With MS2, we obtain for Se1 Sr1 (Fm-3m, #225) (on the lattice of CaSe) a calculated Eg of 2.16 eV. In the lab, unstrained Se1 Sr1 (Fm-3m) shows a band gap of 3.81 eV (single crystal, optical spectra).
With r²SCAN, we obtain for Fe2 N1 Ni2 (P4/mmm, #123) a volume per atom of 10.5 Å3/atom.
With MS2, we obtain for ordered Sn0.5Ge0.5 (P6_3mc, #186) (at 6 GPa) an enthalpy with the Pmma phase taken as zero of -22.89 meV atom⁻¹.
With GGA-PBEsol, we obtain for Ge1 Ni1 Pd1 Si1 (Pm, #6) a crystallographic density Dx of 7.939 g/cm3, a mean NN distance of 2.369 Å, a unit-cell parameter a of 5.471 Å, a lattice parameter b of 3.437 Å, a unit-cell parameter c of 5.914 Å and a lattice angle β of the conventional cell of 90.29 °.
Calculations on ordered Cd0.5Hg0.5InAlO4 (Pm, #6) with HSE06@PBE yield a calculated minimum direct energy gap of 1.877 eV.
Calculations on F5 Mn2 O15 V8 (Amm2, #38) with PBE+U yield an enthalpy of formation of -2.57 eV per atom.
Calculations on a 2D sheet of Nb1 S2 Se2 W1 (-0.75% biaxial strain in its plane) with DFT-LDA yield a density of states N(E) averaged over approximately EF ± 0.2 eV of 0.573 states/eV per atom.
With GGA-PBE, we obtain for CdZnIn4O8 (F-43m) a CBM effective mass of 0.18 m_0.
With LAK, we obtain for YNbO4 (Cmmm) a volume per atom of 13.5 Å3/atom. In the lab, YNbO4 (C2/c) shows a volume of 12.22 Å³/atom (diffraction).
Calculations on hexagonal close-packed Ir (+3% biaxial strain in the (11-20) plane) with GGA-PBE yield a lattice strain perpendicular to the (11-20) planes of -1.806 %.
Calculations on ordered GaAs0.5Sb0.5 (Pmm2, #25) with SevenNet-0+D3(BJ) (machine-learned potential) yield an enthalpy of formation of -0.18 eV per atom.
Calculations on As1 B1 Ga1 Sb1 (R3m, #160) with r²SCAN+rVV10 yield an enthalpy of formation of 0.24 eV per atom.
With r²SCAN, we obtain for Re2 Ta1 Ti1 (Pmmm, #47) (-1% biaxial strain in the (010) plane) a density of states N(E) averaged over approximately EF ± 0.2 eV of 0.451 states/eV per atom and an average vF of 6.448 10⁵ m/s.
With PET-OMAD-S (machine-learned potential), we obtain for hcp Al (P63/mmc) (+1.5% shear strain between [1-100] and [11-20]) (remark: without LO-TO splitting) a maximum zone-center phonon frequency (no LO-TO splitting) of 304 cm^-1.
With GGA-PBEsol, we obtain for Ge4 Ni3 Pt1 (P4/mmm, #123) (at 15 GPa) a unit-cell parameter a of 2.868 Å, a unit-cell parameter c of 11.96 Å, a crystallographic density Dx of 11.17 g/cm3, a mean NN distance of 2.496 Å, a shortest Ge–X distance (X in the first shell) of 2.463 Å and a maximum first-shell bond length around germanium of 3.420 Å.
Calculations on face-centered cubic Pd with GGA-PBE yield a density of states N(E) averaged over approximately EF ± 0.2 eV of 2.119 states/eV per atom and an average vF of 2.940 10⁵ m/s.
With GGA-PBE, we obtain for cubic Heusler Ni2MnGa (+0.5% biaxial strain in the (001) plane) a density of states N(E) averaged over approximately EF ± 0.2 eV of 0.693 states/eV per atom, an average vF of 4.170 10⁵ m/s, a spin polarization P close to the Fermi level of -32.83 %, a largest atomic spin magnetic moment of 3.299 μB, a strain energy Es of -0.027 meV atom⁻¹ and a ⟨σ∥⟩ (tension positive) of 0.017 GPa. When unstrained Ni2MnGa (Fm-3m) is measured, the ordered moment is 3.05 μB (for Mn, 220 K, powder neutron diffraction).
Calculations on LaAg (Pm-3m) with GGA-PBEsol yield an enthalpy of formation of -0.22 eV per atom.
With GGA-PBE, we obtain for Nb2CS MAX phase (remark: doubtful: it includes the strain energy of another functional's geometry) an enthalpy of formation of -0.85 eV per atom.
With PET-OMAD-S (machine-learned potential), we obtain for As3 Ga7 P4 (Cm, #8) a B0 of 72 GPa.
With GGA-PBEsol, we obtain for F4 K1 Mn1 Rb1 (I4mm, #107) a hole effective mass mh* harmonically averaged over directions of 1.151 m_0 and a largest atomic spin magnetic moment of 4.444 μB.
With SevenNet-0 (machine-learned potential), we obtain for 8H-ZnS (P6_3mc, #186) (-0.75% uniaxial strain along [0001]) a strain energy Es of 0.372 meV atom⁻¹ and an axial stress under uniaxial loading (tensile positive) of -0.779 GPa.
Calculations on Hf1 N3 Ti1 Zr1 (P3m1, #156) (+2% uniaxial strain along [0001], other dimensions held) with PET-MAD-S 1.6 (machine-learned potential) yield a strain energy Es of 5.116 meV atom⁻¹ and an axial stress under uniaxial loading (tensile positive) of 7.206 GPa.
With SCAN, we obtain for As2 Mg2 Sr1 (P-3m1, #164) a calculated Eg of 1.75 eV.
With GGA-PBEsol, we obtain for MoGe2 (Pnma) a density of states N(E) averaged over approximately EF ± 0.4 eV of 0.149 states/eV per atom.
With GGA-PBE, we obtain for Cd1 O2 S1 Ti1 (P4/mmm, #123) a crystallographic density Dx of 4.967 g/cm3, a mean NN distance of 2.197 Å, a unit-cell parameter a of 3.799 Å, a unit-cell parameter c of 5.196 Å and a Cd-site bond length averaged over the 4 nearest neighbours of 2.686 Å.
With GGA-PBE, we obtain for Co2 Ni1 Pt1 Si8 (R3m, #160) a crystallographic density Dx of 5.980 g/cm3, a mean NN distance of 2.312 Å, a unit-cell parameter a of 3.858 Å, a unit-cell parameter c of 38.54 Å and a Pt-site bond length averaged over the 8 nearest neighbours of 2.490 Å.
Calculations on brookite TiO2 (Pbca, #61) with r²SCAN yield a calculated minimum direct energy gap of 2.724 eV. Experimentally, TiO2 (Pbca) has a band gap of 3.0 eV (brookite).
Calculations on In1 N3 Sc2 (P-3m1, #164) with DFT-LDA yield a softest optical mode frequency at q = 0 (negative if unstable) of 122.5 cm^-1.
Calculations on Bi3 Ge1 Sb1 Te7 (P3m1, #156) with DFT-LDA (remark: doubtful: it includes the strain energy of another functional's geometry) yield an enthalpy of formation of -0.15 eV per atom.
Calculations on double perovskite Sr2MgMoO6 (I4/m, #87) (+1.2% uniaxial strain along [100]) with r²SCAN+D3(BJ) yield a calculated minimum direct energy gap of 2.571 eV. As measured, unstrained Sr2MgMoO6 (I4/m) has a band gap of 2.7 eV (powder, diffuse reflectance).
With DFT-LDA, we obtain for CoAuCuIn (F-43m) (-2.4% biaxial strain in the (110) plane) (remark: doubtful) a magnetization M of 0.07 Bohr magnetons per atom.